Computed values

[DFT-HSE06] CaCu2Zn2 (space group I4/mmm): atomic volume = 18.2 Å³ per atom
[DFT-PBEsol] B27-titanium monoboride: atomic volume = 10.4 Å³ per atom; vs experiment: volume = 10.67 Å³/atom (diffraction)
[DFT-HSE06] AgHg2BTe4 (space group I-4, no. 82): atomic volume = 29.5 Å³ per atom
[DFT-HSE06] BAl4AsSb4 (space group R3m, no. 160): atomic volume = 26.3 Å³ per atom
[DFT-PBEsol] Pb4SSe3 (space group R3m, no. 160): atomic volume = 35.5 Å³ per atom
[PET-OMat-S (machine-learned potential)] Nb3W2 (space group I4/mmm): atomic volume = 17.3 Å³ per atom
[DFT-HSE06] CaMgIn2 (space group Fm-3m, no. 225): atomic volume = 25.5 Å³ per atom
[PET-OMat-S (machine-learned potential)] Nb2PtAl3 (space group Cmmm): atomic volume = 16.1 Å³ per atom
[DFT (LDA)] NaTlSe2 (space group R3m, no. 160): atomic volume = 24.2 Å³ per atom
[DFT-PBEsol] Ba4Tl3InBiAs3 (space group Cm, no. 8): atomic volume = 34.1 Å³ per atom
[DFT-HSE06] PtNi2Si4 (space group R-3m): atomic volume = 13.5 Å³ per atom
[DFT-r2SCAN] BaPdGe3 (space group I4mm), -2% uniaxial strain along [110]: atomic volume = 21.6 Å³ per atom